Task: estimate the r2SCAN result for SrIr₂In₅ [Immm, no. 71].
Answer: calculated band-gap energy 0.0 eV

Task: estimate the r²SCANh result for ScIn₃S₆ [R3, no. 146].
Answer: calculated band-gap energy 2.5 eV

Task: estimate the HSE06 result for AgZnGaS₃ [Cm, no. 8].
Answer: calculated band-gap energy 1.9 eV

Task: estimate the HSE06 result for SnF₃ [Fm3̄m, no. 225].
Answer: calculated band-gap energy 4.1 eV

Task: estimate the r2SCAN result for LaCoSb₃ [Pbcm, no. 57].
Answer: calculated band-gap energy 0.0 eV

Task: estimate the HSE06 result for calcium selenite [P2₁, no. 4].
Answer: calculated band-gap energy 5.5 eV

Task: estimate the r2SCAN result for bismuth [Im3̄m, no. 229].
Answer: calculated band-gap energy 0.0 eV
Measurements on Bi (phase not stated) find a band gap of 0.8 eV (monolayer, planar honeycomb bonded to SiC(0001), topologically nontrivial gap).

Q: What does HSE06 give for double perovskite BYNO?
A: The calculated band-gap energy is 4.5 eV.
In the lab, it shows a band gap of 3.8 eV (powder, diffuse reflectance).

Q: What does HSE06 give for Li₃BiO₄ [P2/c, no. 13]?
A: The calculated band-gap energy is 3.1 eV.

Q: What does GW (G0W0@HSE06) give for Ge2Se3 [P21/c] (start: HSE06)?
A: The calculated band-gap energy is 1.5 eV.
Experiment gives Ge2Se3 (amorphous) an optical gap of 1.8 eV.

Task: estimate the PBEsol result for Ti₄NbCo₅ [P4/mmm, no. 123].
Answer: calculated band-gap energy 0.0 eV

Q: What does HSE06 give for CuZn₂InSe₄ [Cm, no. 8]?
A: The calculated band-gap energy is 1.0 eV.